{"compound": "1T-HfSe2", "space_group": "P-3m1", "system": "+3% biaxial strain in the (0001) plane", "method": "CHGNet 0.3.0+D3(BJ) (machine-learned potential)", "lowest zone-centre optic mode frequency (negative when imaginary) [cm^-1]": 91.51}
{"compound": "BaB6", "space_group": "Pm-3m", "method": "PBEsol", "remark": "without LO-TO splitting", "highest phonon wavenumber at q = 0 (without LO–TO splitting) [cm^-1]": 1129}
{"compound": "Na2TiWO6", "space_group": "P4/mmm", "method": "PET-MAD-S 1.6 (machine-learned potential)", "average volume per atom [A^3/atom]": 11.5}
{"compound": "AuCuO4Cl2", "system": "sheet", "method": "PBE", "ionisation energy [eV]": 6.83}
{"compound": "Zn3S2Se", "space_group": "Cm", "method": "MACE-MPA-0 (machine-learned potential)", "enthalpy of formation [eV/atom]": -0.77}
{"compound": "As4S4TeSe", "space_group": "Imm2", "system": "uniaxial strain ∥ [100]: +3%", "method": "HSE06@PBE", "calculated band-gap energy [eV]": 2.09}
{"compound": "η-Ta2N3", "space_group": "Pnma", "method": "PBEsol", "DOS near E_F (about ±0.4 eV) [states/eV per atom]": 0.275}
{"compound": "TiAl2", "space_group": "I4/mmm", "method": "RPBE", "N(E_F) [states/eV per atom]": 0.517, "⟨v_F⟩ [10⁵ m/s]": 5.134}
{"compound": "SiMo4Ge7", "space_group": "Pm", "system": "ε_biax = +4.5% in the (001) plane, all other strains zero", "method": "r²SCAN", "average nearest-neighbor distance ⟨d_NN⟩ [Å]": 2.649, "shortest center-to-vertex distance in the Mo coordination polyhedron [Å]": 2.580, "maximum first-shell Mo–neighbour separation r_max [Å]": 2.889}
{"compound": "Li2HgSiTe4", "space_group": "I-42m", "method": "SevenNet-0 (machine-learned potential)", "average volume per atom [A^3/atom]": 31.0}
{"compound": "B2AsSb", "space_group": "R3m", "system": "under uniaxial strain of +2% in the [0001] direction, other dimensions fixed", "method": "optB88-vdW", "calculated band-gap energy [eV]": 0.74}
{"compound": "MgZnO2", "space_group": "C2/m", "method": "MACE-MPA-0 (machine-learned potential)", "enthalpy of formation [eV/atom]": -2.14}
{"compound": "CoCuAl", "space_group": "F-43m", "method": "EAM (force field)", "remark": "without LO-TO splitting", "highest phonon wavenumber at q = 0 (without LO–TO splitting) [cm^-1]": 265}
{"compound": "alpha-Sn", "space_group": "Fd-3m", "method": "MACE-MPA-0 (machine-learned potential)", "empirically predicted hardness H_V [GPa]": 1.618, "longitudinal sound velocity v_l (polycrystalline) [km/s]": 3.027, "speed of sound (shear waves, polycrystal) [km/s]": 1.395, "θ_D^el [K]": 141.9, "measured": "Debye temperature 210 K (gray, calorimetric, low-temperature limit); Sn (I41/amd): Vickers hardness 7 kgf/mm² (microhardness), longitudinal speed of sound 3.32 km/s (298 K), transverse speed of sound 1.67 km/s (polycrystal, 295 K)"}
{"compound": "Ti2NbCN2", "space_group": "P3m1", "method": "PET-OMAD-S (machine-learned potential)", "G_Hill [GPa]": 161.3, "VRH Young's modulus [GPa]": 401.9, "elastic constant C11 [GPa]": 462.9, "elastic constant C12 [GPa]": 146.3, "elastic constant C13 [GPa]": 177.7, "elastic constant C33 [GPa]": 443.1}
{"compound": "KCuH2O2", "space_group": "C2", "system": "at a pressure of 2.5 GPa", "method": "r²SCAN", "m_e* [m_e]": 0.80}
{"compound": "AlB3N4", "space_group": "P3m1", "system": "+1% equibiaxial strain in (11-20)", "method": "PBE", "average volume per atom [A^3/atom]": 7.2}
{"compound": "PbCaHf2O6", "space_group": "P4/mmm", "method": "r²SCAN", "remark": "doubtful", "average volume per atom [A^3/atom]": 13.8}
{"compound": "Ge3Si", "space_group": "R3m", "system": "-2.25% biaxial strain in the (0001) plane, other dimensions held", "method": "GLLB-SC", "calculated lowest direct bandgap [eV]": 0.926}
{"compound": "Ba3Al2Si2", "space_group": "Immm", "system": "-1.5% equibiaxial strain in (100)", "method": "PBEsol", "DOS near E_F (about ±0.2 eV) [states/eV per atom]": 0.535, "total energy per atom referenced to zero strain [meV/atom]": 3.737, "avg. in-plane stress (+ = tension) [GPa]": -1.290}
{"compound": "WP", "space_group": "P63mc", "method": "PBEsol", "average volume per atom [A^3/atom]": 15.9, "measured": "WP (Pnma): volume 14.39 Å³/atom (diffraction)"}
{"compound": "Cd5MgS5Se", "space_group": "P31m", "method": "PBEsol", "calculated band-gap energy [eV]": 1.29}
{"compound": "Zn2HfSnO6", "space_group": "R3", "method": "PBEsol", "lattice parameter a [Å]": 5.272, "c lattice constant [Å]": 14.19, "density ρ [g/cc]": 7.644, "average nearest-neighbor distance ⟨d_NN⟩ [Å]": 2.002}
{"compound": "rock-salt ZrN", "space_group": "Fm-3m", "system": "at 10 GPa", "method": "PBEsol", "DOS near E_F (about ±0.2 eV) [states/eV per atom]": 0.322, "⟨v_F⟩ [10⁵ m/s]": 10.43}